First-principles data

Within DFT (LDA), AgAlTe2 (I-42d) (-1.5% uniaxial strain along [100]) (remark: doubtful) is found to have a static dielectric constant of 11. Within DFT-PBEsol, MgZnO2 (R3m, #160) (at 8 GPa) is found to have a static dielectric constant of 7. MgZnSSe (P3m1, #156) was studied in DFT-PBEsol, where its static dielectric constant equals 8. Within DFT-PBE, CuAu-ordered AlGaN2 is found to have a static dielectric constant of 10. zinc blende silver monoiodide was studied in DFT-PBE, where its static dielectric constant equals 7. In the lab, it shows a static permittivity of 7 (zinc blende). Within DFT-PBE, zinc blende silver monobromide (+0.5% biaxial strain in the (001) plane) (remark: doubtful) is found to have a static dielectric constant of 8. Experiment gives unstrained AgBr (face centered cubic, Fm-3m) a static permittivity of 13.1. Within DFT-PBEsol, CdZnS2 (R3m, #160) (remark: doubtful: the k-mesh, or the interpolation on it, may be too coarse) is found to have a static dielectric constant of 10. Within DFT-PBE, half-Heusler titanium cobalt antimonide (F-43m, #216) (-2.4% biaxial strain in the (111) plane) is found to have a static dielectric constant of 31. Within DFT-PBE, rutile HfO2 (P42/mnm) is found to have a static dielectric constant of 28. As measured, HfO2 (phase not stated) has a static permittivity of 25 (bulk value). willemite-II trisilicon tetranitride (-3% biaxial strain in the (111) plane) was studied in DFT-PBE, where its static dielectric constant equals 10. When unstrained Si3N4 (amorphous) is measured, the static permittivity is 7.5 (298 K). Within PBE+D3(BJ), rhombohedral antimony(III) iodide (+0.5% biaxial strain in the (0001) plane) is found to have a static dielectric constant of 16. In experiments on unstrained SbI3 (R-3), the static permittivity is 9.1 (293 K, at 375 MHz). W2S3Te (Pmc21) (-3.6% uniaxial strain along [100], other dimensions held) was studied in PBE+D3(BJ), where its static dielectric constant equals 14. Within DFT-PBE, InAlP2 (P3m1) (+1% biaxial strain in the (0001) plane) (remark: doubtful) is found to have a static dielectric constant of 12. trirutile magnesium antimonate was studied in DFT-PBE (remark: doubtful), where its static dielectric constant equals 11. GeSiO4 (Cmmm) (+3% biaxial strain in the (001) plane) was studied in DFT-PBEsol, where its static dielectric constant equals 16. InScNP (P3m1, #156) (+0.75% biaxial strain in the (0001) plane) was studied in DFT-PBE (remark: doubtful), where its static dielectric constant equals 16. Within DFT-PBE, OsPAs (Pmn21, #31) (at 8 GPa) (remark: doubtful) is found to have a static dielectric constant of 30. magnesium metasilicate (R3c, #161) was studied in DFT-PBE, where its static dielectric constant equals 14. When MgSiO3 (phase not stated) is measured, the static permittivity is 6 (ceramic, at 1 MHz). argutite (germanium(IV) oxide) (+1.5% uniaxial strain along [001], other dimensions held) was studied in DFT-PBEsol (remark: doubtful), where its static dielectric constant equals 14. When unstrained GeO2 (P42/mnm) is measured, the static permittivity is 14.5 (single crystal, in the basal plane, infrared reflectance). Within DFT-PBEsol, BaCaF4 (R-3m, #166) (on the lattice of SrCaF4) is found to have a static dielectric constant of 7. Al3AsSb2 (Imm2, #44) (-2% biaxial strain in the (001) plane) was studied in DFT-PBE (remark: doubtful), where its static dielectric constant equals 13. Within DFT-PBE, ScGaN2 (R-3m) is found to have a static dielectric constant of 53. Within DFT-PBE, ZrSiC2 (P63mc, #186) (remark: doubtful) is found to have a static dielectric constant of 20. α-LiFeO2-type lithium indate (-1.2% biaxial strain in the (001) plane) was studied in DFT-PBEsol, where its static dielectric constant equals 22.